Calculated properties

Rb2Ga2SiGe [P-6m2], +3% biaxial strain in the (0001) plane, other dimensions held by B1WC -> calculated minimum direct band gap 0.495 eV
Mo1 O4 Zn1 [No. 88] by hybrid DFT (HSE06) -> calculated minimum direct band gap 3.261 eV [measured: Mo1 O4 Zn1 (wolframite, P2/c): band gap 3.22 eV]
ordered In$_{0.75}$Al$_{0.25}$P$_{0.75}$As$_{0.25}$ [No. 38], under biaxial strain of +2.4% in the (010) plane, other dimensions fixed by hybrid DFT (HSE06) -> calculated minimum direct band gap 1.157 eV
CsRb2YI6 [R3] by hybrid DFT (HSE06) -> calculated minimum direct band gap 4.728 eV
Br2 Ca4 P1 Sb1 [No. 10], lattice parameters set to Ca$_{4}$PAsBr$_{2}$ values by hybrid DFT (HSE06) -> calculated minimum direct band gap 1.382 eV
Ag2 I6 Te1 [No. 148] by r2SCAN+D3(BJ) -> calculated minimum direct band gap 1.564 eV
T-YNbO$_{4}$, +2.4% equibiaxial strain in (001) by PBE0 -> calculated minimum direct band gap 6.265 eV [measured: unstrained YNbO4 (monoclinic fergusonite, C2/c): band gap 4.55 eV (powder, UV-vis diffuse reflectance)]
N3 W1 Y1 [No. 161], under an applied pressure of 10 GPa by DSH+SOC -> calculated minimum direct band gap 2.279 eV
Cs2 Mg1 Te4 Ti1 [No. 121] by evGW@r2SCAN -> calculated minimum direct band gap 3.640 eV
HgBe2S2Se [R3m] by HISS+SOC -> calculated minimum direct band gap 1.577 eV, hole conductivity effective mass (directional harmonic mean) 0.418 mₑ, shear modulus (VRH average) 40.21 GPa, isotropic Young's modulus in the Voigt–Reuss–Hill (VRH) scheme 102.8 GPa, C$_{11}$ 116.3 GPa, C$_{12}$ 46.35 GPa
K1 S2 Y1 [No. 166] by DD-r2SCANH -> calculated minimum direct band gap 4.921 eV
Ruddlesden–Popper K$_{2}$SrTa$_{2}$O$_{7}$, under an applied pressure of 3 GPa by hybrid DFT (HSE06) -> calculated minimum direct band gap 4.012 eV